With PBE, we obtain for YScN₂ (110) (space group P4/mmm) (11.8 Å film) an ionization potential of 3.21 eV.
With PBEsol, we obtain for Ta₂W₂Mo₃ (110) (space group C2/m) (8.7 Å film) a work function of 4.55 eV.
Calculations on α-gallia (0001) (space group R3̄c) (6.8 Å film) with PBE0@PBE yield an ionization potential of 8.77 eV.
With PET-OMat-S (machine-learned potential), we obtain for a neutral bismuth vacancy defect (Vac_Bi) in Sr₄Bi₃ (space group I4̄3d) (28-atom cell, Bi-rich) a formation energy of 0.57 eV.
With RPBE, we obtain for In₂Sc₂GaAlN₆ (space group Cm) (remark: doubtful) a hole mass (harmonic mean over directions) of 1.425 m_e.
Calculations on the (001) surface of rock-salt MgS (space group Fm-3m) (12.9 Å film) with MS2 (remark: doubtful: it includes the strain energy of another functional's geometry) yield a surface energy of 0.48 J/m².
Calculations on a neutral tin vacancy defect (Vac_Sn) in SnSiO₄ (space group Cmmm) (24-atom cell, from the pure elements) with PBEsol (remark: doubtful) yield a formation energy of 9.18 eV.
Calculations on CoPd3Ag5Sn3 (space group P3m1) with PBE (remark: doubtful: it includes the strain energy of another functional's geometry) yield an energy of mixing from Co4Ag5Sn3 and Pd4Ag5Sn3 in the P3m1 structure of 16.13 meV/atom.
Calculations on the (010) surface of SnSi5 (space group Imm2) (17.8 Å film, hydrogen-capped) with PBE yield an electron affinity of 3.73 eV.
With Stillinger-Weber (force field), we obtain for Zn₄Se₃S (space group P4̄3m) a volume of 22.1 Å³ per atom.
With HSE06@PBE, we obtain for a sheet of Sb2S3 (space group P-3m1) (2 layers) an electron affinity of 4.90 eV.
With PBE, we obtain for caesium hexafluoroantimonate (112̄0) (space group R3̄) (3.8 Å film) an ionization potential of 9.26 eV.
Calculations on Pb₄SnSe₅ (100) (space group I4/mmm) (4.3 Å film) with HSE06 yield a theoretical band gap of 1.90 eV.
Calculations on bismuth antimonide (112̄0) (space group R3m) (8.9 Å film) with HSE06 yield an electron affinity of 4.20 eV.
Calculations on Zn substituting for Ga in PtGa2 (space group I4/mmm) (under -0.8% of biaxial strain in the (001) plane, 25% Zn) with PBEsol yield a density of states within about 0.4 eV of the Fermi level of 0.359 states/eV per atom.
Calculations on RuCuAl₄ (101) (space group P4/mmm) (13.4 Å film) with LDA (remark: doubtful: it includes the strain energy of another functional's geometry) yield a surface energy of 1.42 J/m².
With PBEsol, we obtain for a (111) film of La3Mg (about 9 Å thick) a lattice constant a of 7.110 Å, a mean distance to the nearest neighbour of 3.473 Å and a height between the outermost atoms of 5.739 Å.
With r2SCAN+SOC, we obtain for HfMoZrTi₂N₅ (space group Cm) a density of states within about 0.4 eV of the Fermi level of 0.376 states/eV per atom.
Calculations on GeTiO₃ (space group R3̄) with HSE06 yield a theoretical smallest direct gap of 2.341 eV.
Calculations on CdHgSTe (space group R3m) with LDA yield a theoretical gap between filled and empty levels of 0.000 eV.
Experiment gives GaAl3O6 (alloy, R-3c) a band gap of 7.88 eV (film, XPS energy-loss onset). With GW (G0W0@PBE), we obtain for GaAl₃O₆ (space group R3) a theoretical band gap of 7.33 eV.
Calculations on SnSi₃ (space group C2/m) with HSE06@PBE yield a theoretical band gap of 0.70 eV.
With PBEsol+D3(BJ), we obtain for C substituting for N in CsLaNF (space group R3m) (1 in 7) a theoretical widest gap near the Fermi level of 0.902 eV and a theoretical gap between filled and empty levels of 0.000 eV.
With PET-OMat-S (machine-learned potential), we obtain for an arsenic substitutional (As_Ge) in germanium (1 in 32) a substitution energy of 0.14 eV.